DFT-PBEsol predicts that the (001) surface of TiB in Pnma (4.5 Å film) has an E_vac − EF of 3.90 eV. DFT-PBEsol gives the orthorhombic AuCuSb (010) surface in No. 25 (6.3 Å slab) an E_vac − EF of 4.74 eV. DFT (LDA) gives the monoclinic Pd₃Ni (001) surface in No. 15 (4.4 Å slab) an E_vac − EF of 5.56 eV. rev-vdW-DF2 gives an ultrathin sheet of 3R-niobium(IV) sulfide (layer count 5) an E_vac − EF of 6.32 eV. DFT (LDA) predicts that the (001) surface of ReSTe in F-43m (15.0 Å film) has an E_vac − EF of 4.96 eV. DFT (LDA) gives the orthorhombic HfTiGe₂ (010) surface in No. 38 (7.5 Å slab) an E_vac − EF of 4.12 eV. DFT-PBEsol gives the monoclinic Ge₄Si₃C (010) surface in No. 8 (5.6 Å slab) (remark: doubtful: the cells may differ in a second way, such as a distortion that only some of them made, so their differences needn't come from the stated change) an E_vac − EF of 4.71 eV. hybrid DFT (HSE06) gives the point defect Si_Sb (site 3 of 4) in a sheet of Sb₆SSe₄Te₄ (dopant: Si, 16.7%) (remark: doubtful: a missing or small moment may come from starting with too little spin, or none) an E_vac − EF of 4.90 eV. DFT-PBEsol predicts that the theta-tantalum(III) nitride (112̄0) surface (7.3 Å slab) has an E_vac − EF of 4.47 eV. In experiments on TaN (phase not stated), the work function is 4.3 eV (film, approximate, gate metal). DFT (r2SCAN) predicts that the (010) surface of CrAs in Pnma (3.6 Å film) has an E_vac − EF of 5.31 eV. DFT-PBEsol gives the face-centered cubic palladium (111) surface (11.4 Å slab) an E_vac − EF of 5.35 eV. As measured, it has a work function of 5.55 eV ((111) face). DFT-PBE predicts that the (001) surface of BaSi in Cmcm (4.1 Å film) has an E_vac − EF of 2.20 eV. RPBE gives the rhombohedral TaNb₂N₃ (101̄0) surface in No. 155 (8.8 Å slab) an E_vac − EF of 4.00 eV. DFT (r2SCAN) gives the Heusler MnRh₂Ge (110) surface in No. 225 (4.3 Å slab) an E_vac − EF of 4.61 eV. PBE+D3(BJ) gives an ultrathin sheet of 1T-PtSSe (layer count 4) (remark: doubtful) an E_vac − EF of 5.60 eV. optB88-vdW predicts that the cubic LiRuGa₂ (110) surface in No. 225 (10.7 Å slab) has an E_vac − EF of 4.42 eV. DFT-PBE predicts that the (11-20) surface of HfMoFe2Sb2 in R3m (6.3 Å film) (remark: doubtful) has an E_vac − EF of 4.14 eV. DFT (r2SCAN) gives an ultrathin sheet of Ta₃CrTe₃Se₅ (remark: doubtful) an E_vac − EF of 4.85 eV. r2SCAN+SOC gives a (101̄0)-cut slab of CaLi₂ (ca. 11 Å thick) an E_vac − EF of 2.81 eV. revPBE predicts that the MnP-type nickel monosilicide (001) surface (13.8 Å slab) has an E_vac − EF of 4.32 eV. In experiments on NiSi (Pnma), the work function is 4.82 eV. AM05 predicts that the (11-20) surface of PtAgCu3 in R3m (5.5 Å film) has an E_vac − EF of 4.24 eV. DFT (r2SCAN) predicts that the tetragonal niobium diarsenide (110) surface in No. 139 (4.8 Å slab) has an E_vac − EF of 4.58 eV. DFT-PBEsol predicts that the rocksalt hafnium(III) nitride (001) surface (4.5 Å slab) has an E_vac − EF of 2.95 eV. In the lab, HfN (Fm-3m) shows a work function of 3.7 eV. DFT-PBEsol gives the (11-20) surface of NbP in P-6m2 (6.6 Å film) an E_vac − EF of 4.11 eV.